DFT results

MACE-MPA-0 (machine-learned potential) run on ordered GdGa0.5Al0.5O3 (R3, rhombohedral) (remark: without LO-TO splitting) finished: highest zone-center phonon = 631 cm⁻¹
PBE run on Ca2HP (P3m1, trigonal) finished: electron effective mass = 1.17 electron masses
PBEsol run on S8Sn2VW (C2/m, monoclinic), -0.75% [010] uniaxial strain finished: volume = 21.6 Å³ per atom
PBEsol run on Hf2Zr2C3N (R-3m), -3.6% biaxial strain in the (0001) plane finished: volume = 11.7 Å³ per atom
r2SCAN run on MoN3W2 (Amm2, orthorhombic), (010) in-plane biaxial strain of +3% finished: density of states within about 0.2 eV of the Fermi level = 0.568 states/eV per atom
WC run on HfZrO4 (Cmmm) (remark: doubtful: it includes the strain energy of another functional's geometry) finished: energy relative to the Pc structure = 49.52 meV/atom
PBEsol run on Li2Co3NbO8 (R-3m) finished: formation energy = -1.77 eV per atom
r2SCAN run on μ-Nb7Ni6 finished: volume = 14.5 Å³ per atom
rev-vdW-DF2 run on α-BrSe finished: electron effective mass = 0.68 electron masses
PBEsol run on fcc Co finished: magnetic moment = 1.58 μB per atom; vs expt.: saturation moment per atom = 1.7 μB (fcc, bulk phase value)
optB88-vdW run on ordered W0.5Mo0.5Se0.75Te1.25 (Pm, monoclinic), (001) in-plane biaxial strain of +1.5% finished: density of states within about 0.4 eV of the Fermi level = 0.323 states/eV per atom
RPBE run on Al6AsP2Sb3 (Pmm2, orthorhombic) finished: electron effective mass = 0.28 electron masses
SevenNet-l3i5 (machine-learned potential) run on cubic perovskite BaO3Zr, relaxed from Pm-3m finished: volume = 15.4 Å³ per atom; vs expt.: volume = 14.73 Å³/atom (diffraction)
HSE06 run on ClCuGaP (R3m, rhombohedral) finished: calculated band gap = 2.55 eV
PBEsol run on LiO4PZn (I-4, tetragonal) finished: volume = 11.9 Å³ per atom; vs expt.: LiO4PZn (Cc): volume = 11.97 Å³/atom (diffraction)
PET-OMat-S (machine-learned potential) run on ZrTi5N6 (C2/m) finished: volume = 10.1 Å³ per atom
PET-OMAD-S (machine-learned potential) run on CdSnSiGeO7 (P1), +1.2% uniaxial strain along [010] finished: energy relative to the unstrained cell = 0.700 meV/atom, uniaxial stress, positive in tension = 1.501 GPa
GFN1-xTB (tight binding) run on ordered Sn0.5Ge0.5 (P63mc, hexagonal), (11-20) in-plane biaxial strain of +1.2% finished: lowest optical phonon at the zone centre (negative if imaginary) = 30.11 cm⁻¹
SevenNet-l3i5 (machine-learned potential) run on Fe3Pt (R-3m, rhombohedral) finished: volume = 13.3 Å³ per atom; vs expt.: Fe3Pt (Pm-3m): volume = 14.49 Å³/atom (diffraction)
PBEsol run on NbW (Cmm2) finished: volume = 16.5 Å³ per atom
PBE+D3(BJ) run on Cd3SSe2 (R3, rhombohedral), (0001) in-plane biaxial strain of +3% finished: electron effective mass = 0.07 electron masses
PET-OMat-S (machine-learned potential) run on ordered AlSb0.5As0.5 (R3m, rhombohedral), (0001) in-plane biaxial strain of -1.6% finished: energy relative to the unstrained cell = 5.241 meV/atom, mean in-plane stress, positive in tension = -2.010 GPa
PET-OMat-S (machine-learned potential) run on AlPtY (P-62m, hexagonal) finished: bulk modulus = 106 GPa
r2SCAN run on MgPbSe2 (R-3m, rhombohedral), P = 1 GPa finished: lattice constant a = 4.072 Å, lattice constant c = 20.46 Å, density = 6.602 g/cm³, mean distance to the nearest neighbour = 2.840 Å, mean distance from the Mg site to its 6 nearest neighbours = 2.770 Å
PBE+D3(BJ) run on VSn2S6 (P-3m1), +1% biaxial strain in the (0001) plane finished: strain normal to the (0001) plane = -1.036 %
r2SCAN run on AsGa2N (Cm, monoclinic) finished: volume = 16.5 Å³ per atom
PBEsol+D3(BJ) run on natrite (CNa2O3), (001) in-plane biaxial strain of +1.5% finished: volume = 11.1 Å³ per atom; vs expt.: unstrained CNa2O3 (C2/m): volume = 11.39 Å³/atom (110 K, diffraction)
MACE-MPA-0 (machine-learned potential) run on Cd4Hg2S3Se3 (P3m1, trigonal) finished: volume = 28.5 Å³ per atom
GFN1-xTB (tight binding) run on ordered Hf0.25Ti0.75O2 (Immm, orthorhombic), (001) in-plane biaxial strain of +2.25% finished: calculated smallest direct gap = 1.469 eV
PBE run on ordered Ge1.5Sn1.5N4 (Imm2, orthorhombic) finished: density = 6.786 g/cm³, mean distance to the nearest neighbour = 2.018 Å, lattice constant a = 6.168 Å, lattice constant b = 6.229 Å, lattice constant c = 8.740 Å, mean distance from the Sn site to its first shell of neighbours = 2.142 Å
PBEsol run on beta-Ag2Te (P21/c, monoclinic), (010) in-plane biaxial strain of -0.8% (remark: doubtful) finished: density of states within about 0.4 eV of the Fermi level = 0.085 states/eV per atom
PBE+D3(BJ) run on CdCl2 (Ibam, orthorhombic) finished: density = 3.684 g/cm³, mean distance to the nearest neighbour = 2.516 Å, lattice constant a = 4.069 Å, lattice constant b = 11.96 Å, lattice constant c = 6.795 Å, mean distance from the Cd site to its 4 nearest neighbours = 2.516 Å; vs expt.: CdCl2 (R-3m): density = 4.047 g/cm³ (298 K, specific gravity)